DFT results

Crystal; Space group; System; measured; Method; Remark; Result
rhombohedral Al₂InGaP₂As₂; R3m; 1/1 SL; -; GW (G0W0 from PBEsol); doubtful: differences from other cells or methods may come from unequal k-meshes, smearings or other settings; calculated energy band gap 1.61 eV
orthorhombic InAlAsP; Pmm2; -; -; DFT (LDA); -; E_form -0.37 eV atom⁻¹
tetragonal MnFeCo; I4mm; -; -; DFT-PBE; doubtful: the cells may be in different spin or electronic states, so their differences needn't come from the stated change; "ρ_calc 8.652 g/cc; avg. NN distance r_NN 2.465 Å; a-axis length 2.469 Å; c 10.69 Å"
GeSb2Se4; -; sheet, two layers, turned 180°, Se over a deeper Se; -; DFT (LDA); doubtful; workfunction 4.60 eV
InGaSeTe; -; nanosheet; -; MACE-MPA-0+D3(BJ) (machine-learned potential); -; E_form -0.35 eV atom⁻¹
tetragonal Al₆SnAu; P4/nmm; 2/2 SL; -; DFT-r2SCAN; doubtful: the k-mesh, or the interpolation on it, may be too coarse; average DOS within approximately ±0.4 eV of the Fermi level 0.396 states/eV per atom
Bi2ScAlO6; R3; 2 + 2 superlattice; -; DFT-PBEsol; -; atomic volume 12.3 A^3/atom
rhombohedral Pb₂ZrRuO₆; R3m; -; -; DFT-PBE; -; "a-axis length 5.763 Å; c 14.28 Å; ρ_calc 8.520 g/cc; avg. NN distance r_NN 2.126 Å; mean Pb–neighbor distance (3 nearest neighbors) 2.614 Å"
Al2B2N2AsP; P-6m2; 1 + 1 superlattice; -; PET-OMat-S+D3(BJ) (machine-learned potential); -; elastic stiffness constant C44 6.37 GPa
MgCl₂; -; nanosheet, parallel-stacked bilayer, Cl on top of Cl; -; PBE+D3(BJ); -; adhesion energy between the two layers 0.133 J/m^2
PbI₂; -; nanosheet, bilayer, parallel stacking, I over Pb; -; r2SCAN+D3(BJ); -; calculated direct gap E_g,dir 2.917 eV
B2 MgLi; Pm-3m; -; -; MS2; -; average DOS within approximately ±0.4 eV of the Fermi level 0.399 states/eV per atom
Ti2MoWSe8; P-6m2; 1 + 1 superlattice; -; DFT-r2SCAN; -; average DOS within approximately ±0.4 eV of the Fermi level 0.284 states/eV per atom
ZrAsBr; -; sheet, two layers, turned 180°, As over Br; -; DFT (LDA); doubtful; ionization potential (IP) 5.05 eV
rhombohedral GeTe; -; -; GeTe (Fm-3m): volume = 26.81 Å³/atom (diffraction); DFT-r2SCAN; -; atomic volume 27.7 A^3/atom
InSe; -; nanosheet; -; PBE+D3; -; conduction band minimum below the vacuum level 4.40 eV
orthorhombic Cu₂RhNiAl₄; Pmm2; -; -; DFT (LDA); -; average DOS within approximately ±0.4 eV of the Fermi level 0.316 states/eV per atom
hexagonal MoWRe₆; P-6m2; 2/2 SL; -; DFT-PBEsol; -; E_form 0.13 eV atom⁻¹
In₂TeSe; -; nanosheet, 2L, θ = 180°, Se atop Te; -; PBE+D3(BJ); doubtful; conduction band minimum below the vacuum level 4.16 eV
rock-salt CsCl; Fm-3m; -; CsCl (Pm-3m): formation enthalpy = -443.04 kJ/mol (298 K); DFT-r2SCAN; -; E_form -2.25 eV atom⁻¹
TiWO4; Cmmm; 1 + 1 superlattice; -; PBE+D3(BJ)-ATM; -; atomic volume 10.9 A^3/atom
SnS₂; -; nanosheet, parallel-stacked bilayer, S on top of S; -; DFT-r2SCAN; -; ionization potential (IP) 7.05 eV
face-centered cubic Cu; -; -; volume = 11.83 Å³/atom (diffraction); PET-OMAD-S (machine-learned potential); -; atomic volume 11.3 A^3/atom
monoclinic PdPtNi₂Ge₄; Pm; 2/2 SL; -; DFT-PBE; -; E_form -0.38 eV atom⁻¹
Ga2TeSe; -; sheet; -; DFT (LDA); doubtful; ionization potential (IP) 5.28 eV
trigonal V₄C₂AsP; P-3m1; 2/2 SL; -; DFT-r2SCAN; -; "ρ_calc 6.067 g/cc; avg. NN distance r_NN 2.168 Å; a-axis length 3.088 Å; c 22.11 Å; mean As–neighbor distance (6 nearest neighbors) 2.531 Å; mean P–neighbor distance (6 nearest neighbors) 2.415 Å"
trigonal ZrSnSe₂S₂; P3m1; 2/2 SL; -; PET-OMat-S+D3(BJ) (machine-learned potential); -; atomic volume 23.9 A^3/atom
GeBi₂SeTe₃; -; nanosheet, 2L, θ = 180°, Te atop Se; -; LAK; doubtful: so small a gap may close between the k-points; calculated energy band gap 0.05 eV
tetragonal GaAlAsP; P-4m2; 4/4 SL; -; DFT-PBEsol; -; average electron effective mass 0.30 m_e
WSSe; -; nanosheet; -; HSE06@PBE; -; calculated energy band gap 2.28 eV
Sb₂Te₃; -; nanosheet, bilayer, one layer rotated by 180°, Te directly above Te; -; PBE+D3(BJ); -; "a-axis length 4.238 Å; avg. NN distance r_NN 3.024 Å; vertical distance between the top and bottom atoms 18.55 Å; distance between the centres of the two layers 11.15 Å"
monoclinic TaNbW₂C₂N₂; Pm; 2/2 SL; -; DFT-r2SCAN; -; "ρ_calc 13.50 g/cc; avg. NN distance r_NN 2.209 Å; a-axis length 5.872 Å; lattice constant b 2.859 Å; c 10.16 Å; interaxial angle β in the conventional cell 90.00 °"